Calculated properties

| crystal | space group | system | lab value | method | calculated band gap [eV] |
|---|---|---|---|---|---|
| ZrSnO4 | P-3m1 | - | - | DFT (PBE) | 2.22 |
| SnO | Pmn21 | - | SnO (P4/nmm): band gap = 0.7 eV (indirect, optical absorption) | rVV10 | 1.44 |
| SnGe3Si2N8 | Pm | -1.5% strain along the [100] axis, no transverse cell relaxation | - | DFT (PBE) | 2.31 |
| TaMoN2 | Pmm2 | fixed TaNbN2 cell | - | r2SCAN meta-GGA | 0.00 |
| Ge2SbScTe5 | P3m1 | - | - | HSEsol | 0.63 |
| LaTa3O9 | C2/m | +0.8% uniaxial strain along [001] | unstrained LaTa3O9 (perovskite): band gap = 3.87 eV | DFT (PBEsol) | 2.29 |
| HfSn3O6 | P4/mmm | P = 6 GPa | - | HSE06@PBE | 2.80 |
| cubic Na2WO4 | - | -1.5% [111] uniaxial strain | - | DFT-LDA | 4.92 |
| hexagonal ZnTe | P63mc | - | ZnTe (P63mc): band gap = 2.3 eV (nanostructure, micro-photoluminescence of single nanowires at room temperature) | RPBE | 1.09 |
| WMoSe4 | - | sheet | - | HSE06@PBE | 2.05 |
| GaB5N3As3 | P-6m2 | - | - | DFT-LDA | 0.33 |
| HfTiZr2O8 | P-42m | +1.5% [001] uniaxial strain | - | GW (G0W0 from PBE) | 5.18 |
| zinc-blende AlN | - | - | band gap = 5.34 eV (zinc blende, indirect) | GW (G0W0 from PBE) | 4.71 |
| Zr2HfO6 | I4/mmm | P = 6 GPa | - | vdW-DF-cx | 3.40 |
| B2 RbBr | - | - | RbBr (rocksalt, Fm-3m): band gap = 7.4 eV | DFT (PBE) | 3.92 |
| pyrochlore In2Ge2O7 | - | (110) biaxial strain, ε = -1% | unstrained In2Ge2O7 (C2/m): band gap = 4.43 eV | PBEsol0 | 3.83 |